Benchmark for CaAuSn (Pnma)

### Volume
| source | value | notes |
|---|---|---|
| r²SCAN | 23.97 Å³/atom | calculated |
| expt. | 23.54 Å³/atom | diffraction |